Calculated properties

1. Ba8Zr3Ta4O24 (#164): r²SCAN enthalpy of formation -3.4 eV per atom
2. Hf5Ta2C6O2 (R-3m): r²SCAN enthalpy of formation -1.5 eV per atom
3. Ca2Ta8C9 (#166): revTPSS enthalpy of formation -0.6 eV per atom
4. La2Ni2Se (#65): r²SCAN enthalpy of formation -0.9 eV per atom
5. ordered Tl4Al2SiTe1.5Se5.5 (#1): r²SCAN+rVV10 enthalpy of formation -0.6 eV per atom
6. Zn4Be3H4Te5 (#1): r²SCANh enthalpy of formation -0.4 eV per atom
7. Ti2O3(HF)(OH)F·2H2O (#2): r²SCAN+rVV10 enthalpy of formation -2.1 eV per atom
8. SrCu2SiS4 (#152): r²SCAN enthalpy of formation -1.1 eV per atom
9. CaLu2HfSe6 (#5): r²SCAN enthalpy of formation -1.9 eV per atom
10. Li4Hg16Cd13Mn2Se32 (#35): r²SCAN+rVV10 enthalpy of formation -0.5 eV per atom
11. ordered KFeSn0.5Si2.5O8 (#1): r²SCAN+U enthalpy of formation -2.6 eV per atom
12. Y6Ge4SiTe (#59): r²SCAN enthalpy of formation -1.1 eV per atom
13. LiRhAl2 (#225): DFT-LDA enthalpy of formation -0.7 eV per atom
14. La2GeSb (#131): r²SCAN+rVV10 enthalpy of formation -1.1 eV per atom
15. W2Re3O2N8H5 (#8): r²SCAN+rVV10 enthalpy of formation -0.6 eV per atom
16. ZnSnS2Cl2 (P-3m1): r²SCAN+rVV10 enthalpy of formation -1.0 eV per atom
17. CsSc2W6Si6N18 (#12): r²SCAN enthalpy of formation -1.1 eV per atom
18. TlBa6Lu2Ta3O18 (#87): HSEsol enthalpy of formation -3.1 eV per atom
19. ZnAl (R-3m): r²SCAN enthalpy of formation 0.0 eV per atom
20. Hf2Ge (#140): r²SCAN enthalpy of formation -0.7 eV per atom
21. Zr2Ni7 (#12): r²SCAN enthalpy of formation -0.4 eV per atom [expt.: formation enthalpy = -365.4 kJ/mol, or -0.4208 eV/atom (298 K, direct synthesis calorimetry)]
22. Rb4Sc14Se14S7 (#146): r²SCAN enthalpy of formation -2.0 eV per atom
23. MgInGaF6 (#62): r²SCAN enthalpy of formation -3.0 eV per atom
24. Er2AgO4 (#64): r²SCAN enthalpy of formation -2.9 eV per atom